Computed values

Crystal & Space group & System & Method & Remark & Ionization potential [eV] & lab value \\
\hline
Cd$_4$S$_3$Se & Cm, no. 8 & (010) slab, 10.6 Å film & PBE+D3 & - & 5.89 & - \\
Sb2S3 & Pnma & sheet, 1 layer & PBE+D3 & - & 5.25 & - \\
YAlO$_3$ & Pnma, no. 62 & (100) slab, 8.0 Å film & DFT (PBEsol) & - & 6.33 & - \\
ScInN$_2$ & P4/mmm, no. 123 & (110) slab, 11.4 Å film & SCAN & - & 3.88 & - \\
wurtzite CdSe & P63mc & (10-10) surface, 7.5 Å film & DFT (PBE) & - & 5.64 & CdSe (P63mc): ionisation energy = 6.62 eV (photoemission) \\
K$_2$HgO$_2$ & I4/mmm, no. 139 & (100) slab, 5.8 Å film & revPBE+D3(BJ) & - & 2.87 & - \\
GeSiO4 & Cmmm & (100) surface, 9.2 Å film & DFT (PBEsol) & - & 7.80 & - \\
BaMgC2O6 & R-3m & (11-20) surface, 10.1 Å film & r2SCAN+D4 & - & 6.88 & - \\
Ga$_2$AlP$_3$ & P3m1, no. 156 & (11-20) slab, 3.8 Å film & WC & - & 5.57 & - \\
AlSb & - & (110) film, about 9 Å thick, with P for the outermost Sb & DFT (r2SCAN) & - & 5.26 & - \\
Mg$_4$ZnO$_5$ & C2/m, no. 12 & (100) slab, 17.2 Å film & HSE06@PBE & - & 5.66 & - \\
Ge$_2$SSe & Pmc2$_1$, no. 26 & sheet, 2 layers & hybrid DFT (HSE06) & doubtful & 5.02 & Ge2SSe (alloy, Pnma): ionisation energy = 5.6 eV (XPS) \\
BN & - & point defect C$_\text{N}$ in a sheet, 1 in 16 & DFT (PBE) & - & 5.43 & - \\
BiSbTe3 & C2/m & sheet, 2 layers & PBEsol+D3 & - & 4.70 & - \\
HfSnS$_4$ & Imma, no. 74 & (110) slab, 10.3 Å film & DFT (PBEsol) & - & 6.23 & - \\
MgCd$_3$Se$_2$Te$_2$ & P3m1, no. 156 & (11-20) slab, 6.8 Å film & DFT (PBEsol) & - & 5.65 & - \\
MgZnO$_2$ & R-3m, no. 166 & (11-20) slab, 5.9 Å film & HSE06@PBE & - & 6.21 & - \\
Al$_2$O$_3$ & R3m, no. 160 & (11-20) slab, 9.1 Å film & HSE06@PBE & - & 8.04 & - \\
Ga3AlN4 & P3m1 & (11-20) surface, 4.7 Å film & PBE0@PBE & - & 6.76 & - \\
Tl$_3$Cl$_2$I & P-6m2, no. 187 & (11-20) slab, 6.9 Å film & PBE0@PBE & - & 6.37 & - \\
thortveitite-type In$_2$Si$_2$O$_7$ & - & (110) slab, 15.7 Å film & PBE+D3 & - & 7.10 & - \\
In$_3$Al$_2$GaN$_6$ & Cm, no. 8 & (010) slab, 5.0 Å film & PBE0@PBE & - & 6.28 & - \\
3R-WS$_2$ & R3m, no. 160 & sheet, 1 layer & r2SCAN+D3(BJ) & - & 5.93 & WS2 (R3m): ionisation energy = 5.74 eV (film, 1 layer) \\
In5P4As & Imm2 & (100) surface, 8.5 Å film & DFT (r2SCAN) & - & 5.40 & - \\